{"compound": "hexagonal lutetium manganite", "space_group": "P63cm, #185", "method": "DFT (r2SCAN)", "lattice parameter along the a axis [Å]": 6.024, "unit-cell edge length c [Å]": 11.408, "experiment": "a = 6.042, c = 11.37 Å (hexagonal)"}
{"compound": "Ba2ZnWO6", "space_group": "Fm-3m", "method": "revPBE+D3", "high-frequency dielectric constant": 4.89}
{"compound": "Bi2Hg3S2Cl8", "space_group": "C2/m", "method": "r2SCANh", "V/N [Å³/atom]": 27.3, "experiment": "volume 26.40 Å³/atom (293 K, diffraction)"}
{"compound": "otavite (CdCO3)", "space_group": "R-3c", "method": "hybrid DFT (HSE06)", "V/N [Å³/atom]": 11.6, "experiment": "volume 11.39 Å³/atom (diffraction)"}
{"compound": "monoclinic SnGeS3", "space_group": "P21/c, #14", "method": "HSE06, corrected for spin-orbit coupling", "calculated band gap [eV]": 2.53, "experiment": "band gap 2.23 eV"}
{"compound": "orthorhombic GaSm4SbS9", "space_group": "Aea2, #41", "method": "DFT (PBE)", "V/N [Å³/atom]": 23.3, "experiment": "volume 22.52 Å³/atom (293 K, diffraction)"}
{"compound": "orthorhombic silver iodate", "space_group": "Pca21, #29", "method": "DFT-LDA", "V/N [Å³/atom]": 14.0, "experiment": "volume 15.94 Å³/atom (diffraction)"}
{"compound": "NaCl-type rubidium bromide", "method": "PET-OMat (a learned potential that was trained on PBE), at its own relaxed structure and not DFT's", "V/N [Å³/atom]": 43.2, "experiment": "volume 40.65 Å³/atom (diffraction)"}
{"compound": "orthorhombic InGdBa2Te5", "space_group": "Cmc21, #36", "method": "AM05", "calculated minimum direct energy gap [eV]": 0.62}
{"compound": "chalcopyrite cadmium germanium arsenide", "system": "based on the r²SCAN-rVV10 crystal structure", "method": "G0W0@r2SCAN", "calculated band gap [eV]": 0.43, "experiment": "band gap 0.53 eV (chalcopyrite, 298 K)"}
{"compound": "orthorhombic PtSi", "space_group": "Pnma", "method": "DFT (PBEsol)", "V/N [Å³/atom]": 14.9, "experiment": "volume 14.95 Å³/atom (diffraction)"}
{"compound": "Rb2Zn3(SeO3)4", "space_group": "P21/c", "method": "B3LYP", "calculated band gap [eV]": 5.94}
{"compound": "pyrite-type cobalt diselenide", "method": "revPBE", "Co spin magnetic moment ms [μB]": 0.90}
{"compound": "monoclinic dithallium tritelluride", "space_group": "Cc, #9", "method": "BEEF-vdW", "ΔHf [eV atom⁻¹]": -0.19, "experiment": "Tl2Te3 (C2/c): formation enthalpy -90.2 kJ/mol (at 298 K, by electromotive force measurements)"}
{"compound": "nickel", "method": "B3LYP", "V/N [Å³/atom]": 11.2, "experiment": "volume 10.94 Å³/atom (293 K, diffraction)"}
{"compound": "cubic sodium iodide", "space_group": "Fm-3m, #225", "method": "r2SCAN+rVV10", "remark": "without LO-TO splitting", "highest phonon wavenumber at q = 0 (without LO–TO splitting) [1/cm]": 126, "experiment": "NaI (Fm-3m): highest zone-centre phonon 115 cm⁻¹ (film, far-infrared transmission)"}
{"compound": "orthorhombic Pb4V2O21Se6", "space_group": "Fdd2, #43", "method": "rev-vdW-DF2", "calculated minimum direct energy gap [eV]": 2.27}
{"compound": "silver", "method": "BEEF-vdW", "G_iso [GPa]": 23.8, "polycrystalline Young's modulus E [GPa]": 64.4, "ν_iso": 0.355, "elastic modulus C11 [GPa]": 91.0, "elastic modulus C12 [GPa]": 65.6, "elastic modulus C13 [GPa]": 65.6, "experiment": "shear modulus 30.3 GPa (fcc), Young's modulus 81 GPa (fcc, 293 K), Poisson's ratio 0.367 (isotropic), C11 123 GPa, C12 93 GPa (single crystal, 300 K)"}
{"compound": "perovskite potassium cobalt fluoride", "space_group": "Pm-3m, #221", "system": "based on the r²SCAN + U crystal structure", "method": "r2SCAN+U with independent particles and HSE06's gap", "high-frequency dielectric constant": 2.25, "experiment": "electronic permittivity 2.18 (infrared reflectivity fit)"}
{"compound": "CsCl-type FeTi", "system": "r2SCAN-optimized structure", "method": "RPA", "remark": "from hcp Ti", "ΔHf [eV atom⁻¹]": -0.36, "experiment": "formation enthalpy -45 kJ/mol (298 K, solution calorimetry in liquid Al)"}
{"compound": "L12 Rh3Zr", "method": "optB86b-vdW", "ΔHf [eV atom⁻¹]": -0.71}
{"compound": "orthorhombic ruthenium sesquisilicide", "method": "SCAN", "lattice parameter along the a axis [Å]": 11.026, "unit cell dimension b [Å]": 8.905, "unit-cell edge length c [Å]": 5.517, "experiment": "a = 10.991, b = 8.905, c = 5.495 Å (diffraction, on the paper's own axes)"}
{"compound": "delta-hafnium nitride", "method": "vdW-DF3-opt2", "ΔHf [eV atom⁻¹]": -1.93, "experiment": "formation enthalpy -369.4 kJ/mol (NaCl type)"}
{"compound": "TbMnO3", "space_group": "Pnma", "system": "on the r2SCAN+U structure", "method": "r2SCAN+U with independent particles and r2SCAN+U's gap", "remark": "at long wavelengths", "refr. index": 2.47, "double refraction": 0.198}
{"compound": "alpha-GeTe", "space_group": "R3m", "method": "optB88-vdW", "lattice parameter along the a axis [Å]": 4.235, "unit-cell edge length c [Å]": 10.986, "experiment": "a = 4.17, c = 10.66 Å (rhombohedral)"}
{"compound": "tetragonal FeTe", "space_group": "P4/nmm", "method": "r2SCAN+rVV10", "remark": "in its own antiferromagnetic order", "net magnetization [μB/atom]": 0.00}
{"compound": "monoclinic InSb2S4Cl", "space_group": "C2/m, #12", "method": "PBE+D3", "ΔHf [eV atom⁻¹]": -0.55}
{"compound": "delafossite cuprous chromite", "method": "vdW-DF3-opt2", "V/N [Å³/atom]": 10.7, "experiment": "volume 10.91 Å³/atom (diffraction)"}
{"compound": "cubic diamond (carbon)", "method": "r2SCAN+D4", "lattice parameter along the a axis [Å]": 3.555, "experiment": "a = 3.56 Å (diamond, 298 K)"}
{"compound": "Ti4AlN3 MAX phase", "method": "r2SCAN+rVV10", "G_iso [GPa]": 166, "polycrystalline Young's modulus E [GPa]": 397, "ν_iso": 0.194, "elastic modulus C11 [GPa]": 444, "elastic modulus C12 [GPa]": 110, "elastic modulus C13 [GPa]": 110, "experiment": "shear modulus 127 GPa (polycrystal, 295 K, ultrasonic pulse-echo), Young's modulus 310 GPa, Poisson's ratio 0.22"}
{"compound": "CdI2-type cobalt(II) bromide", "method": "PBEsol+U", "remark": "on the crystal relaxed again in that, with a U of 3.32 eV on Co", "static εr": 6.3}
{"compound": "hexagonal Lu5Si3", "space_group": "P63/mcm, #193", "method": "vdW-DF-cx", "ΔHf [eV atom⁻¹]": -0.74}